First-principles data

orthorhombic PbSiC2 (Pmm2), at 1.5 GPa by rev-vdW-DF2 => atomic volume 15.3 Å^3/atom
monoclinic ordered CdBiS2I0.5Br0.5 (Cm), +3.6% biaxial strain in the (001) plane, other dimensions held by optB88-vdW => electron effective mass m* 0.35 m₀
orthorhombic Pb3ZrHf2O9 (Cmmm) by LAK => computed Eg^dir 3.111 eV
hexagonal Zn5Ga (P-6m2), -3% uniaxial strain along [1-100] by PBEsol => applied uniaxial stress (σ > 0 for tension) -2.457 GPa
hexagonal GaTe (P63/mmc) by PBE+D3(BJ) (remark: without LO-TO splitting) => top zone-centre optical mode 281 cm-1; vs measured: GaTe (P63/mmc): highest zone-centre phonon = 287.1 cm⁻¹ (film, micro-Raman)
delta′-NbN by rVV10 => minimum optical phonon frequency ω_min at the Γ point (imaginary modes negative) 164.8 cm-1
NbZrTi2Si4 (Pm) by MACE-MPA-0 (machine-learned potential) => K0 156 GPa
trigonal Cs4NbPtF12 (P-3m1) by SevenNet-l3i5 (machine-learned potential) => K0 11 GPa
tetragonal MgTiO3 (P4mm), at 5 GPa by GW (G0W0 from PBE) => computed Eg^dir 5.014 eV; vs measured: MgTiO3 (R-3) at ambient pressure: band gap = 3.7 eV (298 K)
Sn2PbSi (P-4m2) by PET-MAD-S 1.6 (machine-learned potential) => modulus of rigidity (Hill average) 19.68 GPa, Hill Young's modulus EH 51.47 GPa, C11 75.85 GPa, C12 25.85 GPa, C13 34.79 GPa, C33 59.39 GPa
hexagonal LaPt5 (P6/mmm), +1.5% biaxial strain in the (0001) plane by SevenNet-l3i5 (machine-learned potential) => atomic volume 19.5 Å^3/atom; vs measured: unstrained LaPt5 (P6/mmm): volume = 18.42 Å³/atom (diffraction)
cubic LaAlO3, +2% biaxial strain in the (111) plane by GW (G0W0 from PBEsol) => computed band gap 4.67 eV; vs measured: unstrained LaAlO3 (R-3c): band gap = 5.6 eV (single crystal, optical measurement)
monoclinic ordered AlTe0.5Se0.5 (Cm) by PBE+D3(BJ) => formation energy -0.45 eV atom⁻¹
rhombohedral InAlO3 (R32), R32 order with 88% unlike pairs by HSEsol => computed band gap 3.84 eV
α-Ti (P63/mmc), +2.4% biaxial strain in the (0001) plane by GFN1-xTB (tight binding) => atomic volume 18.8 Å^3/atom; vs measured: unstrained Ti (P63/mmc): volume = 17.66 Å³/atom (diffraction)
orthorhombic Ta2W2Mo (Fmm2) by EAM (force field) => atomic volume 16.6 Å^3/atom
cubic MgSnO3 (Pm-3m) by PBEsol => atomic volume 12.7 Å^3/atom
monoclinic HfSnTi2O8 (P2) by HSE06 => computed Eg^dir 4.748 eV
orthorhombic PbTaP2Cl (Ima2) by PET-OMAD-S (machine-learned potential) (remark: without LO-TO splitting) => top zone-centre optical mode 512 cm-1
tetragonal Al2TeO6 (P-421m) by MACE-MPA-0+D3(BJ) (machine-learned potential) => atomic volume 10.1 Å^3/atom
monoclinic Sn6PbSi3 (Cm), -1.5% uniaxial strain along [100] by r2SCAN => DOS within ~0.2 eV of EF 0.019 states/eV per atom, E_strain 2.017 meV/atom, applied uniaxial stress (σ > 0 for tension) -1.392 GPa
tetragonal Sr2GaTaO6 (I4/m), -1% biaxial strain in the (001) plane by PET-OMat-S+D3(BJ) (machine-learned potential) => E_strain 1.990 meV/atom, mean in-plane normal stress in the tension-positive convention -2.607 GPa
trigonal ordered SnS0.75Se1.25 (P3m1) by PBE+D3(BJ) => DOS within ~0.4 eV of EF 0.385 states/eV per atom
PdPt3 (Pm-3m), +3.6% shear strain between [110] and [001] by PBE => average nearest-neighbor distance 2.763 angstrom, shortest bond length from Pt to its first coordination sphere 2.763 angstrom, maximum distance from Pt to its first-shell neighbors 2.834 angstrom
hexagonal AgAl (P-6m2), +1% biaxial strain in the (0001) plane by PBEsol => DOS within ~0.2 eV of EF 0.251 states/eV per atom, avg. Fermi velocity vF 9.739 10⁵ m/s, E_strain 1.548 meV/atom, mean in-plane normal stress in the tension-positive convention 1.333 GPa
Ta2WCN2 (Amm2), +0.8% biaxial strain in the (100) plane by PBEsol => atomic volume 10.7 Å^3/atom
rhombohedral SrZrN2 (R-3m), -0.8% biaxial strain in the (0001) plane by LDA => minimum optical phonon frequency ω_min at the Γ point (imaginary modes negative) 114.5 cm-1
trigonal Hf3S3Te2Se (P31m), -1% uniaxial strain along [11-20] by PBE+D3(BJ) => cell parameter a 6.424 angstrom, lattice parameter c 6.193 angstrom, ρ 7.291 g/cc, average nearest-neighbor distance 2.617 angstrom, shortest bond length from S to its first coordination sphere 2.522 angstrom, maximum distance from S to its first-shell neighbors 2.539 angstrom
scheelite-type BaWO4 (I41/a) by HSE06@PBE => computed band gap 6.49 eV
YTe (F-43m) by PET-OMAD-S (machine-learned potential) => formation energy -0.89 eV atom⁻¹
orthorhombic ordered Zr0.5Ti0.5O2 (Cmmm), -1.5% uniaxial strain along [001] by LDA => computed band gap 2.17 eV; vs measured: unstrained Zr0.5Ti0.5O2 (alloy, Pbcn): band gap = 3.65 eV (diffuse reflectance at room temperature)
Sn2HfRuO6 (P4/mmm) by MACE-MPA-0 (machine-learned potential) => minimum optical phonon frequency ω_min at the Γ point (imaginary modes negative) -140.3 cm-1